First-principles data

LuNiC2 (P4/nmm) by r2SCAN => volume 10.9 Å³ per atom
MgCu2SnTe4 (I-42m) by PET-OMat-S+D3(BJ) (machine-learned potential) => volume 29.3 Å³ per atom
B4NP2As (Pmm2), at 1 GPa by HSE06+D3(BJ) => volume 13.5 Å³ per atom
Ba2SbGeAs (P2_1/m) by PBEsol => volume 32.7 Å³ per atom
HfSiGe2O8 (C2/m), C2/m order with 67% unlike pairs by HSE06 => volume 9.6 Å³ per atom
La2RhPt3Pb4 (P-4m2) by r2SCAN => volume 24.2 Å³ per atom
Ni2Ag6In (Immm) by HSE06 => volume 16.4 Å³ per atom
CdSe (R3m) by PBEsol => volume 28.2 Å³ per atom; vs observed: CdSe (P63mc): volume = 28.05 Å³/atom (diffraction)